[GGA-PBEsol] ZrGeO4 [Cmmm], +1.5% biaxial strain in the (001) plane: static permittivity = 27
[r²SCAN+D4] zinc-blende ZnS [F-43m], -2% uniaxial strain along [001]: static permittivity = 8; vs measured: unstrained ZnS (cubic, F-43m): static permittivity = 8.4
[LDA] tetragonal magnesium thioaluminate [P-42m]: static permittivity = 7
[r²SCAN+D3(BJ)-ATM] SnO2 [Ibam]: static permittivity = 9; vs measured: SnO2 (P42/mnm): static permittivity = 9 (ceramic)
[GGA-PBEsol] Mg2SnGeAs4 [I-4] (remark: doubtful): static permittivity = 15
[GGA-PBEsol] rhombohedral LaKSTe [R3m]: static permittivity = 13
[GGA-PBEsol] monoclinic Al2GaScN4 [Cm]: static permittivity = 11
[GGA-PBEsol] monoclinic MgGeP2O8 [C2/m]: static permittivity = 9
[r²SCAN] 3R-copper aluminum oxide, +1.6% [11-20] uniaxial strain: static permittivity = 9; vs measured: unstrained CuAlO2 (R-3m): static permittivity = 5.5 (single crystal, along c, polarized infrared reflectance)
[r²SCAN] rhombohedral cesium hexachloroantimonate [R-3], -1.2% (0001) biaxial strain: static permittivity = 6
[r²SCAN] fergusonite lutetium niobate, +1.6% [100] uniaxial strain: static permittivity = 20; vs measured: unstrained LuNbO4 (C2/c): static permittivity = 17.4 (ceramic, microwave frequency (GHz))
[r²SCAN] orthorhombic HgCdMg2S2Se2 [Pmm2], -1.5% (010) biaxial strain: static permittivity = 10
[LDA] tetragonal sodium tellurate [I-42m]: static permittivity = 4
[GGA-PBEsol] β-silicon nitride, -0.75% [11-20] uniaxial strain: static permittivity = 8; vs measured: unstrained Si3N4 (P63/m): static permittivity = 7.9 (ceramic, hot-pressed, at 10 GHz)
[GGA-PBEsol] trigonal K6OTe2 [P-3m1]: static permittivity = 10
[GGA-PBEsol] tetragonal GaCuCl4 [I-4], +2% (001) biaxial strain: static permittivity = 5
[r²SCAN+D3(BJ)] hexagonal lanthanum lutetium oxide [P-6m2]: static permittivity = 13; vs measured: LaLuO3 (perovskite, Pnma): static permittivity = 22 (single crystal)
[GGA-PBEsol] trigonal Cs6OTe2 [P-3m1]: static permittivity = 12
[GGA-PBEsol] triclinic Cd2Mg4TeSe5 [P1], +2% [001] uniaxial strain: static permittivity = 9
[r²SCAN] rhombohedral Pt2Ti2GeSi [R3m]: static permittivity = 22
[GGA-PBEsol] tetragonal CuK4RbO2S [P4/mmm] (remark: doubtful): static permittivity = 9
[r²SCAN] trigonal Ba2SH2 [P-3m1]: static permittivity = 10
[r²SCAN+D3(BJ)-ATM] NiAs-type magnesium telluride [P63/mmc]: static permittivity = 17; vs measured: MgTe (β, wurtzite, P63mc): static permittivity = 6.1
[r²SCAN] scheelite-type barium molybdate [I41/a], +1.6% [100] uniaxial strain: static permittivity = 9; vs measured: unstrained BaMoO4 (I41/a): static permittivity = 8.6 (polycrystal, microwave dielectric measurement)
[GGA-PBEsol] CuVO3 [Cm] (remark: doubtful): static permittivity = 10
[GGA-PBEsol] Sr2LaYAg2Se6 [Cm], on the lattice of Sr2YLuAg2Se6 (remark: doubtful): static permittivity = 16
[GGA-PBEsol] rhombohedral AlSc2RhS6 [R-3] (remark: doubtful): static permittivity = 22
[r²SCAN] 8H-silicon carbide, -1.5% [1-100] uniaxial strain: static permittivity = 10; vs measured: unstrained SiC (α, wurtzite type, P63mc): static permittivity = 10.2
[GGA-PBEsol] triclinic GaAlIn2Se4 [P1] (remark: doubtful): static permittivity = 27
[GGA-PBEsol] tetragonal HgNa2Se2 [I4/mmm], +1.6% (001) biaxial strain: static permittivity = 8
[r²SCAN] cubic SiC2N4 [Pn-3m], 1 GPa: static permittivity = 4
[r²SCAN] rhombohedral NaIBr6 [R-3]: static permittivity = 9